Compound  Symmetry  System  Functional  Remark  Result  experimental value
Pb$_3$MgGeTe$_5$  R3m  -  DFT (r2SCAN)  -  atomic volume 31 Å3/atom  -
BaSrBiSbO$_6$  R3  -  PET-OMat-S (machine-learned potential)  -  frequency of the lowest Γ-point optical mode (negative values denote imaginary frequencies) 90.41 cm^-1  -
V$_2$CdCl$_6$  C2/m  -  PBEsol+DMFT  not the ground state  largest screened d-shell local moment in the paramagnetic phase 2.976 Bohr magnetons; max. d-shell μ$_{inst}$ 3.049 Bohr magnetons  -
NaSbW$_2$O$_8$  I$\bar{4}$  -  hybrid DFT (HSE06)  -  atomic volume 13 Å3/atom  -
Ca$_4$P$_2$O  I4/mmm  -  PET-OMAD-S (machine-learned potential)  -  C$_{44}$ 41.12 GPa; Poisson's ratio from the Hill-averaged bulk and shear moduli 0.210; longitudinal sound speed in the polycrystalline material 6.824 km s⁻¹; polycrystalline transverse sound velocity 4.132 km s⁻¹; Debye temperature from elastic constants 492.3 K  -
Mn$_5$HgS$_2$Te$_4$  P3m1  -  DFT (PBEsol)  not the ground state  DOS within ~0.4 eV of E$_F$ 0.513 states/eV per atom; spin polarisation of the electronic states near the Fermi level -51.16 %; largest local magnetic moment (spin contribution) 4.387 Bohr magnetons  -
MnPt$_8$  I4/mmm  under +4.5% shear between [100] and [001]  hybrid DFT (HSE06)  -  calculated E$_g$ 0.0 eV  -
ordered Ba$_2$Sb$_{0.5}$P$_{0.5}$  Cmcm  -  DFT (r2SCAN)  -  average distance from P to its 9 nearest neighbors 3.582 angstrom  -
MgTlI$_3$  P2$_1$/m  -  rVV10  -  electron band mass 0.45 m₀  -
LaPdCo4  Cmmm  -  MACE-MPA-0 (machine-learned potential)  -  frequency of the lowest Γ-point optical mode (negative values denote imaginary frequencies) 76.17 cm^-1  -
ordered Sc$_{0.5}$Al$_{0.5}$N  P4/mmm  +1.6% equibiaxial strain in (001), other strain components zero  DFT (r2SCAN)  -  average nearest-neighbor distance 2.162 angstrom; smallest first-neighbour distance of nitrogen 2.162 angstrom; longest N–neighbour distance in the first coordination sphere 2.191 angstrom  -
AgCuZn2  Pmmn  -  hybrid DFT (HSE06)  doubtful: it relaxed to a cell whose proportions differ from the given one's by over 8%  atomic volume 15 Å3/atom  -
Ni2PdO4  Cmmm  -  DFT (r2SCAN)  not the ground state  maximum phonon frequency at Γ (simulation cell) 604.4 cm^-1; largest local magnetic moment (spin contribution) 1.720 Bohr magnetons  -
Cu2ZnGeSe4  I-4  -  DFT (PBEsol)  -  atomic volume 21 Å3/atom  Cu2ZnGeSe4 (I-42m): volume 21.73 Å³/atom (diffraction)
CuAl2-type In$_2$Cu  -  -  hybrid DFT (HSE06)  without LO-TO splitting  highest-frequency Γ mode without LO–TO splitting 169 cm^-1  -
Pb7SnS8  Fm-3m  -  hybrid DFT (HSE06)  -  calculated E$_g$^dir 0.395 eV; harmonic average of the effective mass of holes over crystal directions 0.098 m₀  -
ordered Cd$_{0.25}$Zn$_{0.75}$Se$_{0.5}$Te$_{0.5}$  Cm  -  TM  -  harmonic average of the effective mass of holes over crystal directions 0.249 m₀  -
Co5Al4Ge  P4/mmm  +1% uniaxial strain along [001], other dimensions held  MACE-MPA-0 (machine-learned potential)  -  frequency of the lowest Γ-point optical mode (negative values denote imaginary frequencies) 90.58 cm^-1  -
ZnSnP$_2$  P$\bar{4}$m2  under biaxial strain of +0.8% in the (001) plane  DFT (r2SCAN)  -  atomic volume 23 Å3/atom  -
Sr$_8$N$_4$Se  F$\bar{4}$3m  -  r2SCAN+D3(BJ)-ATM  -  atomic volume 28 Å3/atom  -
NaCaLaBr6  P3  -  MACE-MPA-0 (machine-learned potential)  -  frequency of the lowest Γ-point optical mode (negative values denote imaginary frequencies) 44.76 cm^-1  -
Cs2AgBiBr6  Fm-3m  +0.5% biaxial strain in the (001) plane  hybrid DFT (HSE06)  -  atomic volume 37 Å3/atom  -
CSi3Ge4  P3m1  -  DFT (r2SCAN)  -  formation energy from the elements 0.3 eV atom⁻¹  -
Nb$_2$Ni$_4$Al$_3$Ge$_3$  I4/mmm  under 5 GPa  HISS  -  DOS within ~0.4 eV of E$_F$ 0.185 states/eV per atom  -